Simulation summary

Nb1 O10 V1 W2 in C2, monoclinic by PBEsol → V/N 11.8 Å^3/atom
wurtzite CdTe by LDA → V/N 33.5 Å^3/atom; vs expt.: CdTe (F-43m): volume 34.01 Å³/atom (diffraction)
Mg4In3 in P63/m by PBEsol → V/N 22.8 Å^3/atom
MgCd2Y3Cu3 in Amm2 by PET-MAD-S 1.6 (machine-learned potential) → V/N 20.9 Å^3/atom
Ag3 Au1 Ti3 in Cmcm, orthorhombic by PBEsol → V/N 16.4 Å^3/atom
Co4Cu3 in R-3m by PET-OMat-S (machine-learned potential) → V/N 11.3 Å^3/atom
Zr2TiN in Immm by r2SCAN → V/N 16.9 Å^3/atom
Zr6Ru2LiZn3 in I4mm by r2SCAN+SOC → V/N 18.0 Å^3/atom
Co4 Ga1 V3 in Fmmm, orthorhombic by PBEsol (remark: doubtful: it relaxed to a cell whose proportions differ from the given one's by over 8%) → V/N 11.6 Å^3/atom
SnSi6C in Cm by r2SCAN → V/N 18.5 Å^3/atom
C1 Ge3 Si3 Sn1 in R3m, rhombohedral by PET-OMat-S (machine-learned potential) → V/N 20.5 Å^3/atom
LaCeIr2Ga6 in Amm2 by rMS-RPBEl → V/N 19.4 Å^3/atom
Cu2 Mg1 Sc1 in P6_3/mmc, hexagonal by PBEsol → V/N 16.2 Å^3/atom
Ga2 In1 P3 in C2, monoclinic by MACE-MPA-0 (machine-learned potential) → V/N 22.8 Å^3/atom
Ba1 Ga2 Mg1 Zn1 in I-4m2, tetragonal by PBEsol → V/N 23.2 Å^3/atom
VCr3Mo2Ge2 in C2 by PBEsol → V/N 12.9 Å^3/atom
BePbSb2 in I-42d by vdW-DF2 → V/N 32.6 Å^3/atom
In2 S3 in Cc, monoclinic by TPSS → V/N 27.6 Å^3/atom; vs expt.: In2 S3 (R-3c): volume 21.83 Å³/atom (diffraction)
Sr6SiSn2 in P-62m by PET-MAD-S 1.6 (machine-learned potential) → V/N 36.6 Å^3/atom
Sb3 Te2 in R-3m, rhombohedral by PET-OMat-S (machine-learned potential) (remark: doubtful: it relaxed to a cell whose proportions differ from the given one's by over 8%) → V/N 32.3 Å^3/atom
L12 Fe3Ni by PET-OMat-S (machine-learned potential) → V/N 10.4 Å^3/atom
Li1 Lu1 S1 Se1 in P1, triclinic by r2SCAN+rVV10 → V/N 20.4 Å^3/atom
Ag1 In5 in Cmmm, orthorhombic by r2SCAN → V/N 24.3 Å^3/atom
Al1 Cu3 Ni1 in R3m, rhombohedral by EAM (force field) → V/N 12.6 Å^3/atom
PbGe8C in Cm by GFN1-xTB (tight binding) → V/N 23.4 Å^3/atom
Au3 Bi3 In4 in P3m1, trigonal by PBEsol → V/N 26.2 Å^3/atom
MgZn3Cd2S2Se4 in Cm by PET-OMAD-S (machine-learned potential) → V/N 23.6 Å^3/atom
PuRh3 in Pm-3m by r2SCAN → V/N 15.6 Å^3/atom; vs expt.: volume 16.51 Å³/atom (diffraction)
Al5 Ni1 Pt4 in Cmmm, orthorhombic by PBEsol → V/N 13.9 Å^3/atom
As3 Cs1 K1 in Fmmm, orthorhombic by PBEsol → V/N 35.0 Å^3/atom
C2 Ga1 Ge1 Ta4 in P-6m2, hexagonal by r2SCAN → V/N 14.2 Å^3/atom
Mo2IrNiGe2 in P-4m2 by r2SCAN → V/N 14.4 Å^3/atom